Computed values

Q: What does HSE12s give for rhombohedral Zr₂VAl₃ in R3̄m (+2.4% uniaxial strain along [0001])?
A: The D(E) averaged from about 0.2 eV below to about 0.2 eV above EF is 0.428 states/eV per atom, the spin polarization near EF is 22.85 %, the largest on-site spin moment is 2.314 μ_B, the strain energy per atom is 6.599 meV atom⁻¹ and the uniaxial tensile stress (negative in compression) is 4.747 GPa.

Q: What does rev-vdW-DF2 give for tetragonal Ti₃Mo₂Pt in P4/mmm (at 4 GPa)?
A: The D(E) averaged from about 0.2 eV below to about 0.2 eV above EF is 0.990 states/eV per atom.

Task: estimate the HISS result for tetragonal Rh₄NiAu in P4/mmm.
Answer: D(E) averaged from about 0.2 eV below to about 0.2 eV above EF 0.830 states/eV per atom

Task: estimate the GFN1-xTB (tight binding) result for trigonal Nb₂PtS₄Se₂ in P3m1.
Answer: D(E) averaged from about 0.2 eV below to about 0.2 eV above EF 1.037 states/eV per atom

Task: estimate the HSE06 result for NiAs-type SnCu in P63/mmc (-2.4% biaxial strain in the (10-10) plane) (remark: doubtful: the k-mesh, or the interpolation on it, may be too coarse).
Answer: D(E) averaged from about 0.2 eV below to about 0.2 eV above EF 0.260 states/eV per atom and average Fermi velocity 13.19 10⁵ m/s

Task: estimate the r2SCAN result for cubic VRh₇ in Fm3̄m.
Answer: D(E) averaged from about 0.2 eV below to about 0.2 eV above EF 0.940 states/eV per atom

Task: estimate the HSE06 result for rhombohedral Hf₂V₂W₃ in R3̄m (on the lattice of Ti2V2W3).
Answer: D(E) averaged from about 0.2 eV below to about 0.2 eV above EF 0.716 states/eV per atom

Task: estimate the HSE03+SOC result for tetragonal LaTaPO in P4/nmm.
Answer: D(E) averaged from about 0.2 eV below to about 0.2 eV above EF 0.337 states/eV per atom

Q: What does WC give for hexagonal TaNbInC in P6̄m2?
A: The D(E) averaged from about 0.2 eV below to about 0.2 eV above EF is 0.428 states/eV per atom.

Q: What does PBEsol give for orthorhombic PtNiB₂ in Pmn2₁?
A: The D(E) averaged from about 0.2 eV below to about 0.2 eV above EF is 0.364 states/eV per atom, the polycrystalline shear modulus in the Voigt-Reuss-Hill approximation is 62.07 GPa, the Hill Young's modulus EH is 171.2 GPa, the νH is 0.379, the longitudinal wave speed cL in a polycrystal is 5.145 km/s and the transverse sound velocity vt of the polycrystalline aggregate is 2.271 km/s.

Q: What does LDA give for monoclinic La₂Fe₂Al₂C in C2/m (-0.8% biaxial strain in the (001) plane)?
A: The D(E) averaged from about 0.2 eV below to about 0.2 eV above EF is 0.706 states/eV per atom, the strain energy per atom is 1.166 meV atom⁻¹ and the ⟨σ∥⟩ (tension positive) is -1.351 GPa.

Q: What does r2SCAN give for V2MoRh in Fm-3m?
A: The D(E) averaged from about 0.2 eV below to about 0.2 eV above EF is 1.231 states/eV per atom, the free-carrier plasma energy averaged over all directions is 4.894 eV and the orientation-averaged ρλ product is 7.083 10⁻¹⁶ Ω m².

Task: estimate the HISS result for tetragonal ordered Zr₀.₂₅Ti₀.₇₅Cu in P4mm (on the lattice of ZrTi3Au4).
Answer: D(E) averaged from about 0.2 eV below to about 0.2 eV above EF 0.524 states/eV per atom

Q: What does LDA give for orthorhombic ordered W₀.₅Mo₀.₅Rh in Cmmm?
A: The D(E) averaged from about 0.2 eV below to about 0.2 eV above EF is 0.536 states/eV per atom.

Q: What does r2SCAN give for orthorhombic Cu₅Ga in Cmmm?
A: The D(E) averaged from about 0.2 eV below to about 0.2 eV above EF is 0.304 states/eV per atom.

Q: What does PBEsol give for Zr3C2 in P-3m1 (+1.5% biaxial strain in the (11-20) plane)?
A: The D(E) averaged from about 0.2 eV below to about 0.2 eV above EF is 0.483 states/eV per atom, the strain energy per atom is 6.399 meV atom⁻¹ and the ⟨σ∥⟩ (tension positive) is 4.398 GPa.

Q: What does HSE06 give for rhombohedral Si₃C in R3m (at 5 GPa)?
A: The D(E) averaged from about 0.2 eV below to about 0.2 eV above EF is 0.145 states/eV per atom.

Task: estimate the MGGAC result for tetragonal HfCuSi₂ in P4/nmm (+2.4% biaxial strain in the (001) plane).
Answer: D(E) averaged from about 0.2 eV below to about 0.2 eV above EF 0.403 states/eV per atom

Q: What does HSE06 give for tetragonal MgY₂Ag in P4/mmm?
A: The D(E) averaged from about 0.2 eV below to about 0.2 eV above EF is 0.677 states/eV per atom, the average Fermi velocity is 3.997 10⁵ m/s, the polycrystalline shear modulus in the Voigt-Reuss-Hill approximation is 29.27 GPa, the Hill Young's modulus EH is 73.92 GPa, the elastic stiffness constant C11 is 83.69 GPa and the elastic stiffness constant C12 is 43.45 GPa.

Task: estimate the r2SCAN result for orthorhombic NbPt in Amm2.
Answer: D(E) averaged from about 0.2 eV below to about 0.2 eV above EF 0.863 states/eV per atom

Task: estimate the r2SCAN result for tetragonal TiWSi in I4mm.
Answer: D(E) averaged from about 0.2 eV below to about 0.2 eV above EF 0.422 states/eV per atom, average Fermi velocity 3.911 10⁵ m/s, free-carrier plasma energy averaged over all directions 3.655 eV, Drude ħω_p (ab-plane component) 3.410 eV, bare c-axis plasma frequency ωp,c 4.100 eV and orientation-averaged ρλ product 17.30 10⁻¹⁶ Ω m²

Q: What does HISS give for tetragonal Sc₂NiPd in P4/mmm (remark: doubtful)?
A: The D(E) averaged from about 0.2 eV below to about 0.2 eV above EF is 0.454 states/eV per atom.

Task: estimate the SOGGA result for trigonal Mg₂LuAs₂ in P3̄m1 (on the lattice of Mg2LaAs2).
Answer: D(E) averaged from about 0.2 eV below to about 0.2 eV above EF 0.424 states/eV per atom

Q: What does MGGAC give for orthorhombic TaW₃Ag₂ in Cmmm?
A: The D(E) averaged from about 0.2 eV below to about 0.2 eV above EF is 0.603 states/eV per atom.

In experiments on unstrained NiSi2 (Fm-3m), the plasma energy is 4.6 eV (Drude fit to optical constants).
Task: estimate the r²SCAN+rVV10 result for NiSi2 in Fm-3m (-2.25% biaxial strain in the (110) plane).
Answer: D(E) averaged from about 0.2 eV below to about 0.2 eV above EF 0.268 states/eV per atom, average Fermi velocity 6.387 10⁵ m/s, free-carrier plasma energy averaged over all directions 5.412 eV, orientation-averaged ρλ product 13.59 10⁻¹⁶ Ω m², strain energy per atom 12.51 meV atom⁻¹ and ⟨σ∥⟩ (tension positive) -6.550 GPa

Task: estimate the mBEEF result for LaScGa2 in P4/mmm (-1% uniaxial strain along [001]).
Answer: D(E) averaged from about 0.2 eV below to about 0.2 eV above EF 0.587 states/eV per atom, average Fermi velocity 3.994 10⁵ m/s, strain energy per atom 0.629 meV atom⁻¹ and uniaxial tensile stress (negative in compression) -1.348 GPa

Q: What does r2SCAN give for rhombohedral MgSc₂O in R3m?
A: The D(E) averaged from about 0.2 eV below to about 0.2 eV above EF is 0.733 states/eV per atom, the average Fermi velocity is 2.863 10⁵ m/s, the free-carrier plasma energy averaged over all directions is 3.604 eV, the Drude ħω_p (ab-plane component) is 4.095 eV, the bare c-axis plasma frequency ωp,c is 2.332 eV and the orientation-averaged ρλ product is 13.09 10⁻¹⁶ Ω m².

Task: estimate the PBEsol result for rhombohedral Hf₂InO in R3m.
Answer: D(E) averaged from about 0.2 eV below to about 0.2 eV above EF 0.651 states/eV per atom, average Fermi velocity 2.616 10⁵ m/s, polycrystalline shear modulus in the Voigt-Reuss-Hill approximation 50.39 GPa, Hill Young's modulus EH 135.1 GPa, elastic stiffness constant C11 228.6 GPa and elastic stiffness constant C12 51.97 GPa

Task: estimate the HSE06 result for tetragonal Ir₂CdAl in P4/mmm.
Answer: D(E) averaged from about 0.2 eV below to about 0.2 eV above EF 0.221 states/eV per atom, average Fermi velocity 10.07 10⁵ m/s, polycrystalline shear modulus in the Voigt-Reuss-Hill approximation 101.0 GPa, Hill Young's modulus EH 260.4 GPa, elastic stiffness constant C11 340.5 GPa and elastic stiffness constant C12 135.8 GPa

Task: estimate the LDA result for monoclinic TiSnS₂Se₂ in Pm (at 6 GPa).
Answer: D(E) averaged from about 0.2 eV below to about 0.2 eV above EF 0.276 states/eV per atom

Task: estimate the WC+SOC result for tetragonal PtNiCuAl₃ in P4mm.
Answer: D(E) averaged from about 0.2 eV below to about 0.2 eV above EF 0.311 states/eV per atom

Q: What does optB86b-vdW give for hexagonal MoRu₃ in P6₃/mmc?
A: The D(E) averaged from about 0.2 eV below to about 0.2 eV above EF is 1.008 states/eV per atom.